First-principles data

BaSrLaBiO$_{6}$ (space group Cm) | DFT-PBEsol | volume: 16.3 Å³/atom
4H-ZnS | mBJ | onset of strong absorption (10 per μm): 4.979 eV | reflectance at 589 nm: 14.23 % | refractive index at 589 nm: 2.211 | extinction coefficient at 589 nm: 0.000 | refractive index at 193 nm: 2.994 | extinction coefficient at 193 nm: 1.135 [measured: ZnS (zincblende, F-43m): refractive index = 2.25 (at 10600 nm)]
KTaO$_{3}$ (space group R-3) | DFT-PBEsol | transverse speed of sound in a polycrystal: 2.439 km/s | elastic Debye temperature: 328.2 K [measured: KTaO3 (Pm-3m): Debye temperature = 311 K (single crystal)]
TaNbAu6Zn4 (space group P4/mmm), at 15 GPa | PET-OMat-S (machine-learned potential) | volume: 15.2 Å³/atom
beta-BeO, biaxial ε$_{∥}$ = -1%, (001) plane | Tersoff (force field) | lowest optical phonon at the zone centre (negative if imaginary): 170.2 cm⁻¹
WSe2 (space group P-6m2), -1.5% biaxial strain in the (0001) plane | HSE06+D3 | volume: 20.3 Å³/atom [measured: unstrained WSe2 (P63/mmc): volume = 20.26 Å³/atom (diffraction)]
MnCoAl (space group I4mm) | DFT-PBEsol | elastic constant C12: 83.06 GPa | elastic constant C13: 143.9 GPa | elastic constant C33: 208.6 GPa | elastic constant C44: 139.6 GPa | largest spin moment on one atom: 2.030 μB | magnetocrystalline anisotropy (positive for an easy axis): 0.145 meV/atom
LaNiO$_{6}$Br (space group P312), ++− spin pattern | TASK | calculated band gap: 0.83 eV
U2N2Te (space group I4/mmm) | DFT-PBEsol | density of states within about 0.2 eV of the Fermi level: 1.451 states/eV per atom | spin polarisation near the Fermi level: 97.98 % | largest spin moment on one atom: 1.462 μB
LaAgIn$_{5}$ (space group P4/mmm), biaxial ε$_{∥}$ = -1.5%, (001) plane | DFT (r2SCAN) (remark: doubtful) | density of states within about 0.2 eV of the Fermi level: 0.403 states/eV per atom
UIr3 (space group Pm-3m) | hybrid DFT (HSE06) | density of states within about 0.2 eV of the Fermi level: 0.679 states/eV per atom | mean Fermi velocity: 3.670 10⁵ m/s | shear modulus (Hill average): 153.6 GPa | Young's modulus (Hill average): 396.3 GPa | elastic constant C11: 511.1 GPa | elastic constant C12: 216.1 GPa
Sc2STe2 (space group R-3m), +0.8% biaxial strain in the (0001) plane | rev-vdW-DF2 | density of states within about 0.2 eV of the Fermi level: 0.166 states/eV per atom | energy relative to the unstrained cell: 0.719 meV/atom | mean in-plane stress, positive in tension: 0.699 GPa
SnSe (space group R-3m) | r2SCAN+rVV10 | elastic constant C33: 23.62 GPa | elastic constant C44: 13.01 GPa | Poisson's ratio (Hill average): 0.245 [measured: SnSe (α, Pnma): Poisson's ratio = 0.22]
MnNiV$_{2}$O$_{7}$ (space group C2), uniaxial [001] strain of -3% | hybrid DFT (HSE06) (remark: not the ground state; doubtful: it relaxed to a cell whose proportions differ from the given one's by over 8%) | volume: 12.3 Å³/atom
Hf$_{3}$Zr$_{2}$In$_{3}$ (space group Immm), lattice parameters set to Hf$_{3}$Ti$_{2}$In$_{3}$ values | DFT (r2SCAN) | density of states within about 0.2 eV of the Fermi level: 0.679 states/eV per atom | shear modulus (Hill average): 55.85 GPa | Young's modulus (Hill average): 147.9 GPa | Poisson's ratio (Hill average): 0.324 | longitudinal speed of sound in a polycrystal: 4.457 km/s | transverse speed of sound in a polycrystal: 2.273 km/s
ordered Zr$_{0.25}$Ti$_{0.75}$Se$_{3}$ (space group Cm), uniaxial [100] strain of +1% | HSE06+D3 | longest distance from Zr to its first shell of neighbours: 2.890 Å | mean transverse strain: -0.114 %
Ca$_{2}$PbBr$_{6}$ (space group P-31m) | HSE06+D3 | volume: 34.8 Å³/atom
BI$_{3}$ (space group P6$_{3}$/m), under an applied pressure of 6 GPa | rev-vdW-DF2 | hole mass (harmonic mean over directions): 0.555 m_e
Os2Fe4GaSn (space group Amm2), +2.4% biaxial strain in the (010) plane, other dimensions held | rVV10 | magnetic moment: 1.24 μB/atom
La$_{2}$Rh$_{4}$IrAs$_{3}$ (space group P-4m2) | DFT-PBEsol | volume: 18.2 Å³/atom
Ba$_{2}$AuO$_{2}$Br (space group R-3m) | SCAN | formation energy: -2.31 eV/atom
Co$_{8}$Al (space group I4/mmm), nonmagnetic calculation | DFT-PBEsol | density of states within about 0.4 eV of the Fermi level: 2.097 states/eV per atom
SrMgPt$_{2}$Si$_{2}$ (space group P-3m1) | DFT (r2SCAN) | lattice constant a: 4.237 Å | lattice constant c: 7.421 Å | density: 8.037 g/cm³ | mean distance to the nearest neighbour: 2.656 Å
TiFe$_{2}$Al (space group P4/mmm) | DFT (r2SCAN) | volume: 12.2 Å³/atom
Ca$_{2}$CuWO$_{6}$ (space group C2/m) | DFT-PBEsol | magnetic moment: 0.10 μB/atom
Mg$_{2}$VO$_{3}$ (space group Immm), uniaxial [010] strain of +2% | DFT (r2SCAN) | volume: 9.6 Å³/atom
CsLuCl$_{2}$Br$_{2}$ (space group R3m), under an applied pressure of 1.5 GPa | r2SCAN+rVV10 | calculated band gap: 4.80 eV
Sr$_{2}$CaBi$_{2}$ (space group Cmc2$_{1}$) | DFT (r2SCAN) (remark: doubtful: it relaxed to a cell whose proportions differ from the given one's by over 8%; without LO-TO splitting) | highest zone-center phonon: 208 cm-1
InAl$_{5}$SbAs$_{5}$ (space group P3m1), under an applied pressure of 4 GPa | LAK | onset of strong absorption (10 per μm): 3.171 eV | reflectance at 589 nm: 27.70 % | refractive index at 589 nm: 3.222 | extinction coefficient at 589 nm: 0.026 | refractive index at 193 nm: 1.498 | extinction coefficient at 193 nm: 2.748
In$_{2}$PbFeCl$_{6}$ (space group R-3), uniaxial [11-20] strain of -0.8% | PBEsol+SOC | density of states within about 0.2 eV of the Fermi level: 0.752 states/eV per atom | largest spin moment on one atom: 3.408 μB | largest orbital moment on one atom, in size: 0.236 μB
CaCuF$_{6}$ (space group R-3) | SevenNet-0 (machine-learned potential) (remark: without LO-TO splitting) | highest zone-center phonon: 474 cm-1
Pd$_{2}$NiSb$_{4}$ (space group R-3m) | hybrid DFT (HSE06) (remark: doubtful: it includes the strain energy of another functional's geometry) | formation energy: -0.32 eV/atom